tetragonal MgMn₂NiP₂ in P-4m2 / r2SCAN / density: 4.62 g/cm³ / energy above competing phases: 193 meV/atom / cohesive energy: 3.73 eV/atom / states at Fermi level: 0.18 per eV per atom
orthorhombic Sr₃In₂P₄ in Pnnm / HSE06 / computed least direct gap: 1.31 eV
scheelite-type AgReO₄ / r²SCANh / volume: 13.9 Å³/atom; vs experiment: volume = 14.18 Å³/atom (297 K, diffraction)
perovskite BaSnO₃ / the RPA on formation and cohesion (on PBEsol's orbitals) / cohesive energy by the RPA: 4.87 eV per atom